rhombohedral Sn₃PO₄F₃ (R3, #146) / MACE-MPA-0 (machine-learned potential) / volume 18.7 Å³ per atom; vs experiment: volume = 17.34 Å³/atom (diffraction)
tetragonal Tl₂FBr (P4/mmm, #123) / WC / calculated band gap 1.26 eV
cubic Cd₃HgSe₄ (P4̄3m, #215) / Stillinger-Weber (force field) / bulk modulus 53 GPa
CdMg7S6Te2 (P3m1) / DFT-LDA (remark: doubtful: it includes the strain energy of another functional's geometry) / formation energy -1.20 eV per atom
stannite Cu₂HgSiTe₄ (I4̄2m, #121) / GGA-PBEsol (remark: doubtful: the gap is so narrow that the bands may be crossed or inverted) / calculated band gap 0.05 eV
monoclinic Mn₁₁NiO₁₆ (P2, #3) / PBE+U / largest spin moment on one atom 4.560 μB
cristobalite-type AlPO₄ (I4̄, #82) / r2SCAN meta-GGA / formation energy -2.85 eV per atom; vs experiment: AlPO4 (phase not stated): formation enthalpy = -1733.8 kJ/mol (single crystal, 298 K)
monoclinic Cu₄In₃GaO₈ (P2/m, #10) / GGA-PBEsol / electron effective mass 0.47 electron masses
monoclinic Si₂GeO₆ (C2, #5), -2% (001) biaxial strain / GGA-PBEsol / calculated band gap 4.57 eV
tetragonal LuNaSSe (I4₁md, #109), uniaxial [110] strain of +1.5% / GGA-PBE / volume 23.2 Å³ per atom
orthorhombic TaNbS₅ (Pmn2₁, #31) / GGA-PBE / calculated band gap 0.95 eV
Ga-II (I4̄3d, #220), uniaxial [111] strain of +1.6% / r2SCAN meta-GGA / density of states within about 0.2 eV of the Fermi level 0.380 states/eV per atom / energy relative to the unstrained cell 0.402 meV/atom / uniaxial stress, positive in tension 0.824 GPa
rhombohedral Cd₃ZnSeTe₃ (R3m, #160) / Stillinger-Weber (force field) / bulk modulus 49 GPa
trigonal Na₆S₅O (P3, #143) / GGA-PBEsol / lattice constant a 7.477 Å / lattice constant c 5.312 Å / density 2.029 g/cm³ / mean distance to the nearest neighbour 2.259 Å
monoclinic Na₅InSe₂S₂ (P2₁, #4), uniaxial [001] strain of +1% / GGA-PBEsol / volume 24.5 Å³ per atom
trigonal MgZn₅O₆ (P3m1, #156) / GGA-PBEsol / volume 11.8 Å³ per atom